DFT results

Cd4PoTe3 (space group I-42m, no. 121) was studied in HSE, where its calculated VBM–CBM gap equals 1.20 eV.

Within DD-r²SCANH with spin-orbit coupling, Cu2Mg10Zn13Te24 (space group Pm, no. 6) is found to have a calculated VBM–CBM gap of 2.45 eV.

Sc2V3O6 (space group C2/m, no. 12) was studied in HSE, where its calculated VBM–CBM gap equals 2.30 eV.

Within HSE, Cs10Mg7Zn3As10 (space group Pmm2, no. 25) is found to have a calculated VBM–CBM gap of 1.24 eV.

Within HSE, AuAlF8 (space group P2_1, no. 4) is found to have a calculated VBM–CBM gap of 3.60 eV.

defect chalcopyrite ZnGa2Se4 (space group I-4) was studied in HSE, where its calculated VBM–CBM gap equals 2.57 eV. In the lab, ZnGa2Se4 (I-4) shows a band gap of 2.2 eV (defect chalcopyrite, 298 K, approximate).

TiTlPb (space group Fddd) was studied in r²SCAN, where its calculated VBM–CBM gap equals 0.00 eV.

Within r²SCANh, Sr7Ag7CuCd(AsO4)8 (space group Cm, no. 8) is found to have a calculated VBM–CBM gap of 1.81 eV.

BaSiO3 (space group Pnma) was studied in HSE, where its calculated VBM–CBM gap equals 5.32 eV.

Ba2ZnTeO6 (space group Fm-3m, no. 225) was studied in HSE, where its calculated VBM–CBM gap equals 2.71 eV. As measured, Ba2ZnTeO6 (12-layer polytype, R-3m) has a band gap of 3.52 eV (powder, UV-visible absorption).

Within r²SCAN+rVV10, Ag3TaTe2Se2 (space group F-43m, no. 216) is found to have a calculated VBM–CBM gap of 1.58 eV.

Within HSE, LiCuO2 (space group Pnma) is found to have a calculated VBM–CBM gap of 2.48 eV.

Within HSE, LiCd2AlTe4 (space group I-42m, no. 121) is found to have a calculated VBM–CBM gap of 2.47 eV.

Within HSE, P4S10 (space group P-1, no. 2) is found to have a calculated VBM–CBM gap of 3.41 eV.

Within r²SCAN, Rb4Ba4TiNb2WO15(O2) (space group P1, no. 1) is found to have a calculated VBM–CBM gap of 3.63 eV.

Within G0W0 with spin-orbit coupling, RbSrBi (space group P4/nmm, no. 129) is found to have a calculated VBM–CBM gap of 1.41 eV.

BaCa2Cl6 (space group P-31m, no. 162) was studied in HSE, where its calculated VBM–CBM gap equals 7.00 eV.

LiSrYMg3N4 (space group Pc, no. 7) was studied in PBE0, where its calculated VBM–CBM gap equals 3.83 eV.

Within HSE, PdHf4Zr3O16 (space group P1, no. 1) is found to have a calculated VBM–CBM gap of 3.22 eV.

Ga3AlSbAs3 (space group R3m, no. 160) was studied in HSE, where its calculated VBM–CBM gap equals 0.99 eV.

Within HSE, GeSi2O6 (space group C2, no. 5) is found to have a calculated VBM–CBM gap of 6.79 eV.

ZnPt17S36 (space group P2/m, no. 10) was studied in HSE06+D3, where its calculated VBM–CBM gap equals 0.00 eV.

Cs3K9B24O40Br4 (space group Cm, no. 8) was studied in r²SCAN, where its calculated VBM–CBM gap equals 5.69 eV.

RbAu (space group F-43m, no. 216) was studied in HSE, where its calculated VBM–CBM gap equals 3.37 eV.